First-principles data

Formula & Symmetry & System & Method & Result & experiment \\
\hline
ScPtNiIn & No. 119 & - & HISS & computed E$_{g}$ 0.00 eV & - \\
Zr$_{2}$MoPd & No. 123 & - & rev-vdW-DF2 & density of electronic states g(E) within roughly 0.2 eV on either side of the Fermi level 0.651 states/eV per atom; ⟨v$_{F}$⟩ 3.669 10⁵ m/s & - \\
monoclinic yttria & No. 12 & - & DFT (PBEsol) & formation energy -3.63 eV per atom & Y2O3 (Ia-3): formation enthalpy = -1906.7 kJ/mol \\
AcLuTe$_{3}$ & No. 63 & - & PET-MAD-S 1.6 (machine-learned potential) & V/N 34.7 Å3/atom & - \\
ordered In$_{0.5}$Ga$_{1.5}$Sb & No. 164 & - & r2SCAN meta-GGA & density of electronic states g(E) within roughly 0.4 eV on either side of the Fermi level 0.363 states/eV per atom; max. Γ phonon freq. (computed cell) 137.6 1/cm & - \\
CuPN$_{2}$ & No. 122 & under uniaxial strain of -3.6% in the [001] direction & HSE06 hybrid DFT & computed E$_{g}$ 3.23 eV & - \\
PdIn & No. 221 & - & DFT-LDA & V/N 16.6 Å3/atom & - \\
Ag$_{2}$HgGeTe$_{4}$ & No. 121 & - & r2SCAN meta-GGA & lattice constant a 6.376 Å; c 12.71 Å; density 6.424 g/cm3; avg. NN distance r$_{NN}$ 2.695 Å & - \\
Cs$_{2}$MgH$_{4}$ & No. 139 & under uniaxial strain of -0.8% in the [100] direction & SevenNet-l3i5+D3(BJ) (machine-learned potential) & V/N 18.9 Å3/atom & unstrained Cs2MgH4 (Pnma): volume = 23.59 Å³/atom (diffraction) \\
RuWO$_{4}$ & No. 109 & - & r2SCAN meta-GGA & formation energy -1.78 eV per atom & - \\
Zr$_{4}$NiGe & No. 97 & - & DFT (PBEsol) & ρ(300 K) 99.4 μΩ·cm & - \\
Ti$_{2}$TaW$_{5}$ & No. 12 & under biaxial strain of +1.5% in the (001) plane & DFT-LDA & computed E$_{g}$ 0.00 eV & - \\
Cu$_{2}$PbTe$_{3}$ & No. 44 & at the lattice parameters of Cu$_{2}$SnTe$_{3}$ & SevenNet-0 (machine-learned potential) & softest optical mode frequency at q = 0 (negative if unstable) 14.34 1/cm & - \\
ordered Cd$_{0.75}$Zn$_{0.25}$S$_{0.75}$Te$_{0.25}$ & No. 156 & under biaxial strain of -3% in the (0001) plane & BEEF-vdW & energy relative to the unstrained structure 13.48 meV/atom; avg. in-plane stress (+ = tension) -2.512 GPa & - \\
YLu$_{2}$Cd$_{3}$ & No. 164 & - & DFT-LDA & density of electronic states g(E) within roughly 0.4 eV on either side of the Fermi level 0.852 states/eV per atom & - \\
ordered Sc$_{0.2}$In$_{0.6}$Al$_{0.2}$N & No. 160 & under uniaxial strain of +3% in the [1$\bar{1}$00] direction & DFT (PBEsol) & V/N 14.4 Å3/atom & - \\